Simulation summary

With r2SCAN, we obtain for an In substitutional on Cd in CsMg$_{2}$Cd$_{2}$As$_{3}$ (Pmmm) (1 in 8) a calculated widest gap near the Fermi level of 0.605 eV and a calculated gap between filled and empty levels of 0.000 eV.

Calculations on a Ge substitutional on In (site 2 of 2) in In$_{2}$GaAl$_{3}$P$_{6}$ (Pm) (1 in 4) with HSE06 yield a calculated widest gap near the Fermi level of 1.168 eV and a calculated gap between filled and empty levels of 0.000 eV.

Calculations on Mo substituting for S in β-GaS (P63/mmc) (1 in 16) with HSE06 yield a calculated widest gap near the Fermi level of 0.215 eV, a calculated gap between filled and empty levels of 0.000 eV, a net spin moment of the cell of 4 μB and a largest spin moment on one atom of 3.221 μB. Experiment gives undoped GaS (P63/mmc) a band gap of 2.5 eV.

With vdW-DF-C09, we obtain for RhTe6I3 (R-3c) a calculated widest gap near the Fermi level of 0.918 eV and a calculated gap between filled and empty levels of 0.918 eV.

With PBEsol, we obtain for a N substitutional on O (site 6 of 8) in Ga$_{3}$AlSiO$_{8}$ (Cm) (1 in 16) (remark: doubtful) a calculated widest gap near the Fermi level of 2.346 eV.

With r2SCAN, we obtain for a Sn substitutional on Si (site 2 of 2) in alpha-silicon nitride (1 in 12) a calculated widest gap near the Fermi level of 4.350 eV and a calculated gap between filled and empty levels of 4.350 eV. Measurements on undoped Si3N4 (P31c) find an optical gap of 5.6 eV (powder, diffuse reflectance edge).

With DD-RSH-CAM, we obtain for a Ta substitutional on vanadium in Sr$_{2}$VN$_{3}$ (C2/c) (1 in 4) a calculated widest gap near the Fermi level of 3.303 eV and a calculated gap between filled and empty levels of 3.303 eV.

Calculations on an Au substitutional on Zn in zinc-blende ZnS (F$\bar{4}$3m) (3.7% Au) with DD-RSH-CAM (remark: doubtful: the cells may be in different spin or electronic states, so their differences needn't come from the stated change) yield a calculated widest gap near the Fermi level of 2.381 eV. Experiment gives undoped ZnS (sphalerite, F-43m) a band gap of 3.6 eV (at Γ).

Calculations on a Cd substitutional on Ca in calcium gallate (Fd$\bar{3}$m) (1 in 4) with r²SCAN+D3(BJ)-ATM yield a calculated widest gap near the Fermi level of 3.161 eV and a calculated gap between filled and empty levels of 3.161 eV.

With HSE06, we obtain for a neutral vacant Se site in CsCuSe (Cmcm) (36-atom cell) a calculated widest gap near the Fermi level of 2.023 eV and a calculated gap between filled and empty levels of 2.023 eV.

Calculations on Y$_{3}$ScO$_{6}$ (R$\bar{3}$) with DD-r²SCANH yield a calculated widest gap near the Fermi level of 7.357 eV and a calculated gap between filled and empty levels of 7.357 eV.

With HSE06, we obtain for a Gd substitutional on Sr in strontium orthostannate (P4$_{2}$/ncm) (1 in 8) a calculated widest gap near the Fermi level of 3.720 eV and a calculated gap between filled and empty levels of 0.000 eV. In experiments on undoped Sr2SnO4 (Cmce), the optical gap is 4.6 eV (roughly, at an unstated temperature, by optical absorption).

Calculations on a Re substitutional on Nb in ferroelectric lithium niobate (1 in 8) with DSH (remark: doubtful) yield a calculated widest gap near the Fermi level of 2.236 eV. As measured, undoped LiNbO3 (R3c) has a band gap of 3.76 eV (powder, diffuse reflectance).

Calculations on Rb$_{3}$KCu$_{2}$P$_{2}$ (Pm) with r2SCAN yield a calculated widest gap near the Fermi level of 1.324 eV and a calculated gap between filled and empty levels of 1.324 eV.

With HISS, we obtain for a Ru substitutional on Hf in cotunnite hafnium oxide (1 in 8) a calculated widest gap near the Fermi level of 3.399 eV, a calculated gap between filled and empty levels of 3.399 eV and a net spin moment of the cell of 2 μB. When undoped HfO2 (amorphous) is measured, the band gap is 5.7 eV (electron energy loss spectroscopy).

With DD-RSH-CAM, we obtain for LiInPb$_{2}$O$_{6}$ (R3) a calculated widest gap near the Fermi level of 2.241 eV and a calculated gap between filled and empty levels of 2.241 eV.